{"compound": "CoAl3", "space_group": "R-3m", "system": "(11-20) surface, 8.4 Å thick", "method": "DFT-r2SCAN", "remark": "doubtful", "work function φ [eV]": 4.04}
{"compound": "WMoS2Se2", "space_group": "P3m1", "system": "Cl incorporated on the S sublattice (Cl_S) (next to 3 W), 1-in-8 doping, with +1.5% equibiaxial strain parallel to (0001)", "method": "PBE+D3(BJ)", "a [Å]": 3.261, "c-axis lattice parameter [Å]": 12.34, "mean dopant-site bond length (CN = 3) [Å]": 2.510, "volume change per atom [%]": -0.177}
{"compound": "hexagonal tantalum diboride", "system": "neutral H in an interstitial position (H_i), (0001) biaxial strain ε = +0.75%, 24-atom cell, B-rich limit", "method": "DFT-PBE", "formation enthalpy [eV]": 2.58}
{"compound": "PbSnSSe", "space_group": "R3m", "system": "neutral S vacancy, 28-atom cell, from the pure elements", "method": "DFT-PBE", "remark": "doubtful", "formation enthalpy [eV]": 1.74}
{"compound": "SrPtAs", "space_group": "P6_3/mmc", "system": "(11-20) surface, 10.7 Å thick", "method": "DFT-r2SCAN", "work function φ [eV]": 3.72}
{"compound": "L12 Cu3Ag", "system": "neutral vacant Cu site (Va_Cu), Ag-rich case, periodic cell with 32 atoms", "method": "DFT (LDA)", "remark": "doubtful: it includes the strain energy of another functional's geometry", "formation enthalpy [eV]": 1.24}
{"compound": "aluminium antimonide", "system": "(110) surface, 6.5 Å thick", "method": "SevenNet-0 (machine-learned potential)", "surface energy per unit area [J/m2]": 0.42}
{"compound": "CoAuSi2", "space_group": "Pmc2_1", "system": "(010) surface, 6.0 Å thick", "method": "DFT-PBE", "work function φ [eV]": 4.42}
{"compound": "InAl2P3", "space_group": "P3m1", "system": "Ge substituting for Al (site 2 of 2), 1 in 8", "method": "B3LYP", "remark": "doubtful", "net magnetic moment of the simulation cell (spin only) [Bohr magnetons]": 0.500, "largest on-site spin moment [Bohr magnetons]": 0.015}
{"compound": "TlAlSe2", "space_group": "I4/mcm", "method": "PET-OMAD-S (machine-learned potential)", "ω_max(Γ) of the simulation cell [cm-1]": 390.9}
{"compound": "SnGe3", "space_group": "P3m1", "system": "Al incorporated on the Ge sublattice (Al_Ge) (site 3 of 9), site fraction 1/27", "method": "DFT-PBE", "calculated gap between the highest occupied and lowest unoccupied levels [eV]": 0.000}
{"compound": "caesium magnesium chloride", "space_group": "R-3m", "method": "PBE0@PBE", "calculated energy band gap [eV]": 7.19, "experiment": "CsMgCl3 (P63/mmc): band gap = 8.5 eV"}
{"compound": "HfTi3N2", "space_group": "Amm2", "system": "(010) surface, 6.9 Å thick", "method": "PET-OMAD-S (machine-learned potential)", "surface energy per unit area [J/m2]": 2.10}
{"compound": "Fe5PtNi4", "space_group": "P4/mmm", "method": "PET-OMat-S (machine-learned potential)", "C44 [GPa]": 119.7, "Poisson's ratio (Voigt–Reuss–Hill average)": 0.193, "speed of sound (longitudinal, polycrystalline) [km s⁻¹]": 4.898, "transverse acoustic velocity vT in polycrystalline form [km s⁻¹]": 3.023, "ΘD (elastic) [K]": 435.6}
{"compound": "Pb4SnS4Se", "space_group": "I4mm", "system": "(100) surface, 8.5 Å thick", "method": "DFT-PBE", "valence band maximum below the vacuum level [eV]": 4.61}
{"compound": "YTiGe", "space_group": "P4/nmm", "method": "MACE-MPA-0 (machine-learned potential)", "cell volume per atom [A^3/atom]": 20.9, "experiment": "volume = 20.85 Å³/atom (diffraction)"}